Calculated properties

When unstrained PtSi (Pnma) is measured, the volume is 14.79 Å³/atom (diffraction). When orthorhombic PtSi (Pnma) (+1% uniaxial strain along [010]) is calculated with MACE-MPA-0 (machine-learned potential), the volume per atom is 15.2 Å³/atom.
We ran PBEsol on YHf2Zr (#187) (P = 0.5 GPa) and found that its volume per atom is 23.4 Å³/atom.
When NiAgCo2 (P4/mmm) is calculated with MACE-MPA-0 (machine-learned potential), the volume per atom is 12.7 Å³/atom.
When Na3AsSe4 (#114) ((001) biaxial strain, ε = +2.25%) is calculated with PET-OMat-S (machine-learned potential), the volume per atom is 26.6 Å³/atom.
In experiments on unstrained SiC (8-layer polytype, P63mc), the volume is 10.34 Å³/atom (diffraction). We ran MACE-MPA-0 (machine-learned potential) on 8H-SiC (P63mc) (-0.8% biaxial strain in the (0001) plane) and found that its volume per atom is 10.4 Å³/atom.
When CoPt2Si6 (#164) is calculated with PET-OMat-S (machine-learned potential), the volume per atom is 15.1 Å³/atom.
We ran GFN1-xTB (tight binding) on ordered Ge0.375Si0.625 (#25) and found that its volume per atom is 22.8 Å³/atom.
When Mo5Ni (P-6m2) is calculated with TPSS, the volume per atom is 15.1 Å³/atom.